[r²SCAN] α-SrTa2O6: magnetic moment = 0.00 μB/atom
[harmonic phonons in HSE06 (as a correction to r2SCAN's)] GeO2 in Pbcn, No. 60, element: Ge: lowest ω_opt(Γ) from HSE06 (< 0 if imaginary) = 140 1/cm, HSE06 highest zone-center phonon frequency without the non-analytical correction = 849 1/cm, HSE06 frequency of the lowest cell-doubling zone-boundary mode (imaginary modes shown as negative) = 80 1/cm, minimum phonon frequency ω_min from the HSE06 hybrid functional (negative if imaginary, otherwise 0) = 0 1/cm, highest phonon wavenumber from the HSE06 hybrid functional = 849 1/cm, average phonon frequency (HSE06) = 460 1/cm; vs experiment: GeO2 (rutile-type, P42/mnm): highest zone-centre phonon 873 cm⁻¹ (300 K, micro-Raman spectroscopy)
[r²SCAN] RbCa2Y3In2Te8 in C2/m, No. 12: magnetic moment = 0.00 μB/atom
[r²SCAN] HfBeSi in P63/mmc, No. 194: B_0 = 153 GPa
[r2SCAN+rVV10] Mg2HgAs2 in Ibca, No. 73: rigidity modulus = 24 GPa, modulus of elasticity = 63 GPa
[r²SCAN] Ta2NbB2 in P4/mbm, No. 127: rms group velocity of electrons at the Fermi energy = 6.64 10⁵ m/s, ω_p,a = 4.32 eV, ω_p,b = 4.32 eV, unscreened plasma frequency along c = 5.39 eV
[r2SCAN+D4] Ta2C in R-3m, No. 166, (10-14) slab: specific surface energy = 2.66 J m-2
[HSE06] NaNbO2 in P63/mmc, No. 194: calculated smallest direct band-gap energy E_g,dir = 2.42 eV
[r²SCAN] Ti2Nb3W5Si8N22 in P-6m2, No. 187: middle principal plasma frequency normalised by the highest = 1, solar absorption efficiency of a flat surface = 64 %, visible light transmittance of a film 200 nm thick = 1 %, plasmonic figure of merit −ε′/ε″ at 555 nm = 0.00, reflectivity R(λ = 555 nm) = 27 %, difference in reflectivity between polarization directions at a wavelength of 555 nm = 16 points
[the Bethe-Salpeter equation (on r2SCAN's bands, from G0W0's gap)] melilite-type Ca2Al2GeO7, gap: G0W0: calculated energy of the lowest optically active exciton (with E_g from G0W0) = 6.28 eV
[DD-r2SCANH with spin-orbit coupling] pyrite-type MgSe2 in Pa-3, No. 205: calculated E_g = 2.99 eV
[r2SCAN+rVV10] Na5(IO3)4F·2H2O in I4: average volume per atom = 15.5 Å³/atom